Task: estimate the SevenNet-l3i5 (machine-learned potential) result for tetragonal Cs₂SbOF₅ (No. 107).
Answer: atomic volume 23.2 A^3/atom

Q: What does N12 give for orthorhombic K₄Cu₄SeS₃ (No. 44) (biaxially strained by -2.4% in the (010) plane)?
A: The E(ε) − E(0) is 13.46 meV atom⁻¹ and the average in-plane stress (σ_xx + σ_yy)/2 (tensile > 0) is -4.029 GPa.

Q: What does GW (G₀W₀@HSE06) give for tetragonal AuAlS₂ (No. 84)?
A: The computed minimum direct band gap is 5.170 eV.

Task: estimate the r2SCAN meta-GGA result for triclinic Bi₂Te₂SeS (No. 2).
Answer: formation energy -0.28 eV per atom

Task: estimate the HISS result for orthorhombic TaNi₃ (No. 69).
Answer: DOS within ~0.4 eV of E_F 0.234 states/eV per atom

Task: estimate the r2SCAN+rVV10 result for ζ′-Au₅Sn.
Answer: atomic volume 18.1 A^3/atom
Experimentally, it has a volume of 17.88 Å³/atom (diffraction).

Task: estimate the GGA-PBEsol result for GeS2 (I-42d) (remark: without LO-TO splitting).
Answer: highest-frequency Γ mode without LO–TO splitting 396 cm⁻¹

Task: estimate the DFT-LDA result for tetragonal SrMgPdGe₂ (No. 119) (shear strain of +1.5% between the [100] and [001] directions).
Answer: DOS within ~0.2 eV of E_F 0.344 states/eV per atom

Task: estimate the DFT-LDA result for monoclinic InSbV₂O₈ (No. 3).
Answer: hole effective mass m_h* harmonically averaged over directions 1.218 m₀

Task: estimate the HSE12 result for tetragonal NaAlSiSe₄ (No. 82) (in the unit cell of AgAlSiSe₄).
Answer: computed band-gap energy 3.93 eV

Q: What does GGA-PBEsol give for tetragonal ZrAgGa₅ (No. 123)?
A: The formation energy is -0.19 eV per atom.

Task: estimate the HSE06 hybrid DFT result for rhombohedral RbTlO (No. 160) (remark: without LO-TO splitting).
Answer: highest-frequency Γ mode without LO–TO splitting 341 cm⁻¹